Simulation summary

With DFT-HSE06, we obtain for the S_{O} defect (site 1 of 2) in monoclinic NaBaBO3 (C2/m) (site fraction 1/24) a lattice constant a of 9.681 Å, a lattice constant b of 5.603 Å, a lattice constant c of 6.316 Å, a mean distance from the doped site to its nearest neighbour of 1.861 Å and a change in volume per atom of 3.854 %.
With DFT-r2SCAN, we obtain for the C_{P} defect in tetragonal BaPt2P (I41/amd) (site fraction 1/8) a lattice constant a of 5.268 Å, a lattice constant c of 14.69 Å, a mean distance from the doped site to its 4 nearest neighbours of 2.032 Å and a change in volume per atom of -2.703 %.
Calculations on cubic SnSSe (F-43m) with DFT-HSE06 yield a lattice constant a of 10.68 Å, a density of 5.009 g/cm³, a mean distance to the nearest neighbour of 2.618 Å and a shortest distance between two atoms of 2.575 Å.
With DFT-r2SCAN, we obtain for rhombohedral Al6BP7 (R3m) a lattice constant a of 3.790 Å and a lattice constant c of 65.39 Å.
Calculations on InAl3As4 (Pmm2) with DFT-r2SCAN yield a lattice constant a of 4.083 Å, a lattice constant b of 8.176 Å and a lattice constant c of 5.783 Å.
With DFT-PBEsol, we obtain for a (100) film of rhodium monoarsenide (RhAs) (~11 Å thick) a lattice constant a of 3.609 Å, a lattice constant b of 6.057 Å, a mean distance to the nearest neighbour of 2.422 Å and a height between the outermost atoms of 10.43 Å.
Calculations on tetragonal GaGe2Sb (I-42d) with DFT-r2SCAN yield a lattice constant a of 5.917 Å, a lattice constant c of 11.89 Å, a density of 5.371 g/cm³, a mean distance to the nearest neighbour of 2.520 Å and a mean distance from Ga to its 4 nearest neighbours of 2.470 Å.
Calculations on Sn substituting for Se (site 2 of 2) in 4Hb-TaSe2 (P63/mmc) (1 in 24) with r2SCAN+D3(BJ) yield a lattice constant a of 3.446 Å, a lattice constant c of 25.27 Å, a mean distance from the doped site to its 3 nearest neighbours of 3.041 Å and a change in volume per atom of -0.982 %.
Calculations on monoclinic In3Al2N4As (Cm) with DFT-r2SCAN yield a lattice constant a of 6.098 Å, a lattice constant b of 3.520 Å and a lattice constant c of 14.72 Å.
Calculations on a (110) film of Sr3CaZn2 (about 8 Å thick) with DFT-PBEsol yield a lattice constant a of 5.416 Å, a lattice constant b of 13.77 Å, a mean distance to the nearest neighbour of 3.182 Å and a height between the outermost atoms of 5.627 Å.
With DFT-PBEsol, we obtain for monoclinic CdHg5Se2Te4 (Cm) a lattice constant a of 14.96 Å, a lattice constant b of 4.521 Å and a lattice constant c of 12.72 Å.
With DFT-r2SCAN, we obtain for Ni substituting for Pd in ScCoPdZn (F-43m) (1 in 8) a lattice constant a of 6.096 Å, a mean distance from the doped site to its 8 nearest neighbours of 2.584 Å and a change in volume per atom of -1.038 %.
With DFT-r2SCAN, we obtain for the Ba_{Ca} defect in monoclinic SrCaAuN (P21/m) (site fraction 1/8) a lattice constant a of 3.696 Å, a lattice constant b of 5.032 Å, a lattice constant c of 9.699 Å, a mean distance from the doped site to its 4 nearest neighbours of 2.672 Å and a change in volume per atom of 2.085 %.
Calculations on the Mn_{Fe} defect in tetragonal YFeC (P42/mmc) (site fraction 1/8) with DFT-r2SCAN yield a lattice constant a of 3.694 Å, a lattice constant c of 6.936 Å, a mean distance from the doped site to its 2 nearest neighbours of 1.891 Å and a change in volume per atom of 0.347 %.
With DFT-PBEsol, we obtain for the Ge_{Al} defect (next to 2 Al, 8 Cu and 2 Ti) in orthorhombic TiNiCu4Al2 (Pmmm) (12.5% Ge-doped, +1% (010) epitaxial strain ({100} in tetragonal indexing)) a lattice constant a of 3.491 Å, a lattice constant b of 5.277 Å, a lattice constant c of 5.533 Å, a mean distance from the doped site to its 12 nearest neighbours of 2.656 Å and a change in volume per atom of 0.316 %.
With DFT-r2SCAN, we obtain for orthorhombic Cu2CdSiS2Se2 (Fmm2) a lattice constant a of 7.890 Å, a lattice constant b of 7.928 Å and a lattice constant c of 10.58 Å.
With DFT-PBEsol, we obtain for the Gd_{Ti} defect in orthorhombic CaTi2O4 (Cmcm) (site fraction 1/12) a lattice constant a of 3.045 Å, a lattice constant b of 9.812 Å, a lattice constant c of 10.11 Å, a mean distance from the doped site to its 6 nearest neighbours of 2.234 Å and a change in volume per atom of 2.839 %.
Calculations on orthorhombic Nb3Mo2Ru (Cmmm) with DFT-r2SCAN yield a lattice constant a of 4.525 Å, a lattice constant b of 13.58 Å, a lattice constant c of 6.398 Å, a density of 9.659 g/cm³, a mean distance to the nearest neighbour of 2.762 Å and a shortest distance between two atoms of 2.756 Å.
With DFT-r2SCAN, we obtain for the Y_{La} defect in fergusonite lanthanum niobate (C2/c) (site fraction 1/4) a lattice constant a of 7.816 Å, a lattice constant b of 11.39 Å, a lattice constant c of 5.498 Å, a mean distance from the doped site to its 8 nearest neighbours of 2.398 Å and a change in volume per atom of -3.014 %.
With DFT-PBEsol, we obtain for D019 trititanium aluminide a lattice constant a of 5.689 Å and a lattice constant c of 4.605 Å. As measured, Ti3Al (P63/mmc) has a = 5.765, c = 4.625 Å.
With DFT-r2SCAN, we obtain for rhombohedral Sc3In2Al3N8 (R3m) a lattice constant a of 3.100 Å and a lattice constant c of 60.74 Å.
With DFT-HSE06, we obtain for the Sr_{K} defect in rhombohedral KLa2TaO6 (R3) (site fraction 1/4) (remark: doubtful: the cells may differ in a second way, such as a distortion that only some of them made, so their differences needn't come from the stated change) a lattice constant a of 5.999 Å, a lattice constant c of 14.62 Å and a change in volume per atom of -1.600 %.
Calculations on B substituting for Zn in ilmenite-type ZnSiO3 (R-3) (1 in 8) with DFT-r2SCAN yield a lattice constant a of 4.737 Å, a lattice constant c of 14.20 Å, a mean distance from the doped site to its 3 nearest neighbours of 1.409 Å and a change in volume per atom of 2.239 %.
With DFT-r2SCAN, we obtain for the Zn_{Au} defect in B11 TiAu (P4/nmm) (site fraction 1/16) a lattice constant a of 3.315 Å, a lattice constant c of 6.091 Å, a mean distance from the doped site to its 14 nearest neighbours of 2.965 Å and a change in volume per atom of -0.545 %.